{"compound": "2H-tungsten diselenide", "space_group": "No. 194", "system": "ε_[0001] = -3.6%, uniaxial", "measured": "unstrained WSe2 (layered bulk crystal, P63/mmc): band gap = 1.32 eV (scanning tunnelling spectroscopy)", "method": "B3LYP", "calculated band gap [eV]": 1.64}
{"compound": "Si6CSn5", "space_group": "No. 8", "system": "ε_[100] = +2.4%, uniaxial", "method": "PBE", "calculated band gap [eV]": 0.00}
{"compound": "Ba2AsVO6", "space_group": "No. 123", "method": "HSE06", "calculated band gap [eV]": 0.00}
{"compound": "CuBa2O2Cl", "space_group": "No. 166", "system": "(0001) plane strained biaxially by -2%", "method": "PBEsol", "calculated band gap [eV]": 2.39}
{"compound": "AgGdS2", "space_group": "No. 160", "system": "(0001) plane strained biaxially by -2.4%", "method": "PBE", "remark": "doubtful: the gap is so narrow that the bands may be crossed or inverted", "calculated band gap [eV]": 0.12}
{"compound": "antimony selenide", "space_group": "No. 12", "measured": "Sb2Se3 (phase not stated): band gap = 1.2 eV (direct, approximate)", "method": "PBE+D3(BJ)", "remark": "doubtful: the gap is so narrow that the bands may be crossed or inverted", "calculated band gap [eV]": 0.13}
{"compound": "Mo2W2S3Te5", "space_group": "No. 6", "method": "rev-vdW-DF2", "calculated band gap [eV]": 0.27}
{"compound": "NaLiTaNbS6", "space_group": "R3", "method": "PBE0@PBE", "calculated band gap [eV]": 2.48}
{"compound": "MoTiSr2O6", "space_group": "No. 87", "system": "(110) plane strained biaxially by -1%", "method": "HSE06", "calculated band gap [eV]": 0.00}
{"compound": "AuYAs2", "space_group": "No. 129", "method": "revTPSS", "calculated band gap [eV]": 0.00}
{"compound": "Sc4C2Ge", "space_group": "No. 160", "method": "r2SCAN+rVV10", "calculated band gap [eV]": 0.00}
{"compound": "MoWO4", "space_group": "No. 187", "system": "-3% equibiaxial strain in (0001), other strain components zero", "method": "optB88-vdW", "calculated band gap [eV]": 1.10}
{"compound": "Al4Ga3YN8", "space_group": "No. 8", "method": "PBEsol0", "calculated band gap [eV]": 4.29}
{"compound": "Zn5La", "space_group": "No. 191", "method": "AM05", "calculated band gap [eV]": 0.00}
{"compound": "GeSiO4", "space_group": "No. 65", "method": "B3LYP", "calculated band gap [eV]": 5.40}
{"compound": "AuCl", "space_group": "I4/mmm", "method": "r2SCAN+D3(BJ)", "calculated band gap [eV]": 0.00}